Calculated properties

Sn2GeSeTe2 [P3m1], (11-20) surface, 6.4 Å film
functional: HSE06@PBE
calculated min. direct gap: 1.212 eV

L10 PtPd, (110) surface, t_film = 13.6 Å
functional: DFT-PBE
N(E) within ~0.2 eV of E_F: 1.785 states/eV per atom

Nb4CN3 [Cm], neutral N vacancy (site 3 of 3), 24-atom cell, from the pure elements
functional: RPBE
remark: doubtful: it includes the strain energy of another functional's geometry
formation energy: 3.82 eV

Bi2Sb2S3Te3 [C2/m], sheet, 2 layers
functional: revTPSS
electron effective mass m*: 0.12 m₀

NbS2Cl2 [C2/m]
functional: DFT-r2SCAN
remark: doubtful: it includes the strain energy of another functional's geometry
E_f: -1.25 eV/atom

zinc-blende SiGe, (110) surface, slab thickness 6.0 Å, H-passivated
functional: RPBE
calculated min. direct gap: 1.629 eV

ScSbTe3, sheet
functional: DFT-PBEsol
remark: doubtful
ionization potential (IP): 4.49 eV

TaNbO5 [Pmn21, No. 31], As on the O site (As(O)) (next to 2 Nb and 1 Ta), 1/20 substitution
functional: DFT-PBE
substitution energy E_sub: 6.57 eV

In2Al3As5 [R3m, No. 160]
functional: DFT-PBEsol
calculated min. direct gap: 0.525 eV

ZnAl2SiO6 [P-3m1], Nb substituting for Si, 1 in 4
functional: PBE+D3(BJ)
remark: doubtful
substitution energy E_sub: 0.12 eV

NbSi3C4 [R3m, No. 160], neutral vacant C site (Va(C)) (site 2 of 4), 32-atom simulation cell, with respect to the elemental phases
functional: PET-OMat-S (machine-learned potential)
formation energy: 0.58 eV

LaBiOSe2 [P4/nmm, No. 129]
functional: PBE+D3(BJ)
E_f: -1.72 eV/atom

Ga3PAs2 [P3m1], (11-20) surface, 7.9 Å film
functional: DFT-PBE
calculated E_gap: 1.10 eV

tetragonal SrTiO3 [I4/mcm, No. 140], (100) surface, t_film = 8.3 Å
functional: DFT-PBE
ionization potential (IP): 6.06 eV
measured: SrTiO3 (cubic perovskite, Pm-3m): ionisation energy 7.5 eV ((001) face, photoelectron spectroscopy)

L11 NiCu [R-3m], neutral B interstitial, 32-atom cell, Cu-rich
functional: PET-OMat-S (machine-learned potential)
formation energy: 0.52 eV

In2GaAlO6 [P-6m2, No. 187], neutral vacant In site (Va(In)), cell size N_atoms = 30
functional: DFT-PBEsol
total spin magnetic moment of the cell: 3 μB
maximum spin magnetic moment on a single atom: 0.301 μB

HfSiSe [P4/nmm, No. 129]
functional: PET-OMat-S (machine-learned potential)
V/N: 18.4 Å³/atom
measured: volume 18.27 Å³/atom (diffraction)

ZrGeO4 [C2/m, No. 12]
functional: DFT-r2SCAN
V/N: 13.0 Å³/atom
measured: ZrGeO4 (I41/a): volume 10.41 Å³/atom (diffraction)

HfGe3Si2N8 [Pm, No. 6]
functional: PET-OMat-S+D3(BJ) (machine-learned potential)
V/N: 12.5 Å³/atom

EuSrO2 [P4/mmm], (110) surface, 5.1 Å film
functional: DFT-PBE
maximum spin magnetic moment on a single atom: 6.462 μB

Hg2MgSTe2 [Imm2], (100) surface, 8.9 Å film
functional: DFT-HSE06
EA: 4.39 eV

InGaAlAs3 [P3m1, No. 156], neutral vacant Al site (Va(Al)), 24-atom simulation cell, with respect to the elemental phases
functional: DFT-PBEsol
remark: doubtful
formation energy: 3.42 eV

Y2ScAlN4 [R3m], neutral Al vacancy, 32-atom cell, from the pure elements
functional: DFT-r2SCAN
formation energy: 7.70 eV

MgCdZnTe3 [P3m1, No. 156], In on the Zn site (In(Zn)), 1/4 substitution
functional: DFT-PBEsol
remark: doubtful: the moment doesn't fit the electron count, so bands are partly filled on this k-mesh
total spin magnetic moment of the cell: 0.664 μB
maximum spin magnetic moment on a single atom: 0.147 μB

FeB [Cmcm, No. 63], (001) surface, t_film = 8.9 Å
functional: DFT-r2SCAN
remark: doubtful: it includes the strain energy of another functional's geometry
surface energy γ: 3.08 J/m2

SnGeSeTe [R3m, No. 160], (11-20) surface, t_film = 6.3 Å
functional: HSE06@PBE
ionization potential (IP): 4.70 eV

polar orthorhombic HfO2 [Pca21, No. 29], (100) surface, t_film = 5.3 Å
functional: HSE06@PBE
EA: 2.63 eV
measured: HfO2 (phase not stated): electron affinity 2.5 eV

rock-salt SnTe, Al on the Sn site (Al(Sn)), 1/16 substitution
functional: PET-OMat-S (machine-learned potential)
substitution energy E_sub: 0.41 eV

In [R-3m, No. 166], (10-11) surface, t_film = 8.6 Å
functional: WC
N(E) within ~0.2 eV of E_F: 0.495 states/eV per atom

Zn3Ag5 [Amm2, No. 38]
functional: DFT-r2SCAN
mean Ag–neighbor distance (12 nearest neighbors): 2.835 Å

α-quartz SiO2 [P3221, No. 154], (0001) surface, t_film = 12.7 Å
functional: r2SCAN0+D4
calculated min. direct gap: 6.724 eV
measured: bulk SiO2 (P42/mnm): optical gap 8.75 eV (single crystal, 290 K, optical absorption threshold)

HfTiVN3 [P3m1], neutral V vacancy, 24-atom cell
functional: DFT-r2SCAN
N(E) within ~0.4 eV of E_F: 0.410 states/eV per atom